First-principles data

Crystal	Symmetry	Theory	Result	experiment
SrAlF5	C2/c	r2SCAN meta-GGA	computed smallest direct band-gap energy E_g,dir 7.89 eV	-
NaBTeO5	C2/c, monoclinic	r2SCAN, harmonic	r2SCAN frequency of the lowest optical mode at Γ (negative values denote imaginary frequencies) -79 cm⁻¹; ω_max(Γ) (r2SCAN, no LO-TO splitting) 963 cm⁻¹; min. cell-doubling phonon freq. (r2SCAN, imaginary as negative) -80 cm⁻¹; largest-magnitude imaginary frequency in the r2SCAN phonon spectrum (shown as negative, 0 if none) -80 cm⁻¹; highest r2SCAN phonon frequency 998 cm⁻¹	-
Cs3RbTe4	Pm, monoclinic	r2SCAN+rVV10	mean atomic volume 42.6 Å³/atom	-
ScH2(BH4)	Pban	DFT (PBE)	crystal density 1.76 g/cm^3; signed distance to the hull of all other phases (positive above) 5 meV per atom; cohesive energy per atom 3.28 eV per atom; D(E_F) 0.04 per eV per atom	-
RhSn4	P4/mmm, tetragonal	r2SCAN meta-GGA	mean atomic volume 24.1 Å³/atom	-
AgBO2	I-42d	TASK	computed E_g^dir − E_g (TASK) 0.40 eV	-
GeS2Br6F6	P-1	r2SCAN+D4	net magnetic moment μ 0.00 Bohr magnetons per atom	-
defect chalcopyrite ZnGa2S4	-	HSE06 hybrid DFT	computed E_gap 3.55 eV	-
Ba2SrTaO6	I4/m, tetragonal	r2SCAN meta-GGA	enthalpy of formation -2.99 eV per atom	-
SnNb3S6	P6_322, hexagonal	r2SCAN, from the Fermi surface	average plasma frequency ω_p 2.25 eV	-
tetragonal spinel CuCr2O4	-	r2SCAN+rVV10	maximum on-site magnetic moment 2.29 Bohr magnetons; saturation magnetic polarisation J_s 0.00 T; min(E_non-FM) − E_FM -5 meV per magnetic atom	ordered moment = 2.61 μB (for Cr, the total of its ferrimagnetic and antiferromagnetic components, at 2 K, by neutron diffraction, on a powder), net moment = 0.104 μB/atom (at 2 K, by SQUID magnetometry, on a powder)
ZnNiO2	P4/mmm, tetragonal	r2SCAN meta-GGA	crystal density 6.92 g/cm^3; signed distance to the hull of all other phases (positive above) 56 meV per atom; cohesive energy per atom 4.30 eV per atom	-
C15 YRh2	-	DFT (PBE)	computed E_gap 0.00 eV	-
α-quartz GeO2	P3_121, trigonal	HSE06 hybrid DFT	computed E_gap 5.47 eV	band gap = 6.6 eV (hexagonal, quartz type)
MoCrBH	P4/mbm, tetragonal	r2SCAN meta-GGA	net magnetic moment μ 0.00 Bohr magnetons per atom	-
K2RuInH6	Fm-3m, cubic	r2SCAN meta-GGA	mean atomic volume 12.0 Å³/atom	-